Simulation summary

At the rMS-RPBEl level, Co1 Mn1 Te1 (F-43m, cubic) shows a calculated band gap of 0.00 eV.
At the r2SCAN50 level, Ag2 Ca1 Te2 (P-3m1, trigonal) shows a calculated band gap of 4.12 eV.
In experiments on unstrained RuAl (Pm-3m), the band gap is 0 eV (metallic, no gap). At the optB88-vdW level, B2 ruthenium aluminide (Pm-3m, cubic) (+1.5% shear strain between [001] and [110]) shows a calculated band gap of 0.00 eV.
According to PBEsol+DMFT, Mn3 Te4 (R-3m, rhombohedral) has a calculated band gap of 0.00 eV.